Sc6Co5Zn (Immm) by r2SCAN with spin–orbit coupling → magneto-crystalline anisotropy energy density K_MCA 0.025 MJ/m³, magnetocrystalline anisotropy energy 0.0061 meV per magnetic atom
orthorhombic NiCoMo (Imm2) by r2SCAN with spin–orbit coupling → magneto-crystalline anisotropy energy density K_MCA 0.24 MJ/m³, magnetocrystalline anisotropy energy 0.055 meV per magnetic atom
SrMnAs2 (P4/nmm) by r2SCAN with spin–orbit coupling → magneto-crystalline anisotropy energy density K_MCA 0.30 MJ/m³
tetragonal GaCo2Hf2 (P4/mbm) by r2SCAN with spin–orbit coupling → magneto-crystalline anisotropy energy density K_MCA 0.39 MJ/m³, magnetocrystalline anisotropy energy 0.095 meV per magnetic atom
Sc4Co3Cu (P4/mmm) by r2SCAN with spin–orbit coupling → magneto-crystalline anisotropy energy density K_MCA -0.031 MJ/m³, magnetocrystalline anisotropy energy -0.0082 meV per magnetic atom
orthorhombic PtCo5Hf6 (Cmmm) by r2SCAN with spin–orbit coupling → magneto-crystalline anisotropy energy density K_MCA 0.40 MJ/m³, magnetocrystalline anisotropy energy 0.098 meV per magnetic atom, μ₀H_K 2.7 T, hardness parameter κ 1.93, theoretical limit of the magnetic energy product (BH)_max 27 kJ/m³
orthorhombic InCo2Zr2 (Cmmm) by r2SCAN with spin–orbit coupling → magneto-crystalline anisotropy energy density K_MCA 0.48 MJ/m³, magnetocrystalline anisotropy energy 0.13 meV per magnetic atom
CrMnRh2 (P4/mmm) by r2SCAN with spin–orbit coupling → magneto-crystalline anisotropy energy density K_MCA -1.13 MJ/m³, magnetocrystalline anisotropy energy -0.19 meV per magnetic atom
trigonal Mn2NiTe6 (P-31m) by r2SCAN with spin–orbit coupling → magneto-crystalline anisotropy energy density K_MCA 2.59 MJ/m³, magnetocrystalline anisotropy energy 1.8 meV per magnetic atom, μ₀H_K 19 T, hardness parameter κ 5.35, theoretical limit of the magnetic energy product (BH)_max 23 kJ/m³
hexagonal Sn2FeSc6 (P-62m) by r2SCAN with spin–orbit coupling → magneto-crystalline anisotropy energy density K_MCA -0.14 MJ/m³, magnetocrystalline anisotropy energy -0.17 meV per magnetic atom
HfNi12Al3 (P4/mmm) by r2SCAN with spin–orbit coupling → magneto-crystalline anisotropy energy density K_MCA -0.11 MJ/m³, magnetocrystalline anisotropy energy -0.018 meV per magnetic atom
orthorhombic AlPt4Ni (Cmmm) by r2SCAN with spin–orbit coupling → magneto-crystalline anisotropy energy density K_MCA 0.67 MJ/m³, magnetocrystalline anisotropy energy 0.36 meV per magnetic atom
SrGdCrO4 (I4mm) by r2SCAN with spin–orbit coupling → magneto-crystalline anisotropy energy density K_MCA 0.31 MJ/m³, magnetocrystalline anisotropy energy 0.087 meV per magnetic atom
tetragonal CrTiGe (I4/mmm) by r2SCAN with spin–orbit coupling → magneto-crystalline anisotropy energy density K_MCA 0.091 MJ/m³, magnetocrystalline anisotropy energy 0.026 meV per magnetic atom
tetragonal Pd3MnZr4 (P4/mmm) by r2SCAN with spin–orbit coupling → magneto-crystalline anisotropy energy density K_MCA 0.0083 MJ/m³, magnetocrystalline anisotropy energy 0.0077 meV per magnetic atom
trigonal VTiCl6 (P-31m) by r2SCAN with spin–orbit coupling → magneto-crystalline anisotropy energy density K_MCA 0.027 MJ/m³
Co2ZnSn (Fm-3m) by r2SCAN with spin–orbit coupling → magneto-crystalline anisotropy energy density K_MCA -0.17 MJ/m³, magnetocrystalline anisotropy energy -0.029 meV per magnetic atom
tetragonal Co9FeTa2 (P4/mmm) by r2SCAN with spin–orbit coupling → magneto-crystalline anisotropy energy density K_MCA -0.53 MJ/m³, magnetocrystalline anisotropy energy -0.047 meV per magnetic atom
KCrZrS4 (Pm) by r2SCAN with spin–orbit coupling → magneto-crystalline anisotropy energy density K_MCA 0.013 MJ/m³, magnetocrystalline anisotropy energy 0.014 meV per magnetic atom
tetragonal FeMnYP2 (I-4m2) by r2SCAN with spin–orbit coupling → magneto-crystalline anisotropy energy density K_MCA 0.043 MJ/m³, magnetocrystalline anisotropy energy 0.0099 meV per magnetic atom
cubic FeMn3N (Pm-3m) by r2SCAN with spin–orbit coupling → magneto-crystalline anisotropy energy density K_MCA -1.17 MJ/m³, magnetocrystalline anisotropy energy -0.11 meV per magnetic atom
beta-FeB by r2SCAN with spin–orbit coupling → magneto-crystalline anisotropy energy density K_MCA 0.33 MJ/m³, magnetocrystalline anisotropy energy 0.034 meV per magnetic atom [experiment: magnetic anisotropy constant 0.4 MJ/m³ (an effective constant for the orthorhombic crystal, at room temperature)]
monoclinic ZnCo2Fe8 (C2/m) by r2SCAN with spin–orbit coupling → magneto-crystalline anisotropy energy density K_MCA 0.10 MJ/m³, magnetocrystalline anisotropy energy 0.0084 meV per magnetic atom, μ₀H_K 0.12 T, hardness parameter κ 0.16, theoretical limit of the magnetic energy product (BH)_max 198 kJ/m³
V4Cr3Al (P4/mmm) by r2SCAN with spin–orbit coupling → magneto-crystalline anisotropy energy density K_MCA 0.15 MJ/m³, magnetocrystalline anisotropy energy 0.014 meV per magnetic atom